First-principles data

* ZnAl$_2$Te$_4$ in #111: SCAN0 calculated minimum vertical band gap 3.190 eV
* InSbTe$_3$ in #156: TASK (remark: doubtful: the gap is so narrow that the bands may be crossed or inverted) calculated minimum vertical band gap 1.028 eV
* InAl5P3Sb3 in P3m1: r²SCAN (remark: doubtful: the gap is so narrow that the bands may be crossed or inverted) calculated minimum vertical band gap 0.088 eV
* Cd$_2$As$_2$O$_7$ in #2: r2SCAN-L calculated minimum vertical band gap 2.217 eV
* La$_4$SiGeBr$_4$ in #10, +1.2% shear strain between [100] and [010]: HSE06+D3 calculated minimum vertical band gap 0.710 eV, ΔE vs. the undeformed cell 0.387 meV/atom, shear component of the stress tensor 0.299 GPa
* Rb$_2$AgBiF$_6$ in #225: HSE06 calculated minimum vertical band gap 4.963 eV, 50th-percentile optical transition energy 12.15 eV
* YInPb$_2$O$_7$ in #74: GW (G₀W₀@HSE06) calculated minimum vertical band gap 1.643 eV
* Cu2ZnGeS2Se2 in Fmm2: HSE06 calculated minimum vertical band gap 1.170 eV [measured: Cu2ZnGeS2Se2 (alloy, I-4): band gap 1.69 eV (film, external quantum efficiency edge)]
* KAlTe$_2$ in #71: HSE06 calculated minimum vertical band gap 2.490 eV, total-energy difference E − E_C2/c 47.22 meV/atom
* Pb$_6$CdSnTe$_8$ in #10: r²SCAN calculated minimum vertical band gap 0.814 eV
* BiInO3 in Pna21: TM calculated minimum vertical band gap 3.123 eV
* C6Br4O6Ru2 in C2/m: GW (G₀W₀@HSE06) calculated minimum vertical band gap 5.252 eV
* C$_4$H$_2$N$_4$S$_4$ in #15, at 4.5 GPa: DD-RSH-CAM calculated minimum vertical band gap 5.244 eV
* FrRbNaSb in #164: HSE06 calculated minimum vertical band gap 0.703 eV, arithmetic mean of the Voigt and Reuss shear moduli 6.32 GPa, Young's modulus (Voigt–Reuss–Hill average) 15.53 GPa, C$_{11}$ 24.94 GPa, C$_{12}$ 8.12 GPa, C$_{13}$ 6.61 GPa
* Si$_2$H$_6$Zn in #14: optB88-vdW calculated minimum vertical band gap 2.841 eV
* SnGe$_2$SeTe$_2$ in #8, +1.5% uniaxial strain along [010], other dimensions held: HSE06@PBE calculated minimum vertical band gap 0.786 eV
* SrCaSn$_2$O$_6$ in #123: evGW0@r2SCAN calculated minimum vertical band gap 4.057 eV
* Pb2Hg2SeTe3 in Cm: PBEsol (remark: doubtful: the gap is so narrow that the bands may be crossed or inverted) calculated minimum vertical band gap 0.173 eV
* NaZnSeH in #166: HSE06 calculated minimum vertical band gap 3.243 eV
* MgZn$_2$O$_3$ in #156, +1.2% uniaxial strain along [11-20]: OFR2 calculated minimum vertical band gap 1.163 eV [measured: MgZn2O3 (alloy, P63mc): band gap 3.99 eV (film, optical transmission)]
* TeSeO$_4$ in #46: HSE06 calculated minimum vertical band gap 4.261 eV
* Sr$_2$Pd$_2$TeSeO$_{12}$ in #5: LDA calculated minimum vertical band gap 1.723 eV
* K$_3$Ba$_6$SbAs$_2$O$_3$ in #12: HSE06 calculated minimum vertical band gap 0.990 eV, reciprocal of the direction-averaged inverse hole effective mass 0.210 mₑ
* C$_{22}$H$_{10}$Cl$_4$N$_2$ in #2, at 2 GPa: HSE06+D3(BJ) calculated minimum vertical band gap 2.030 eV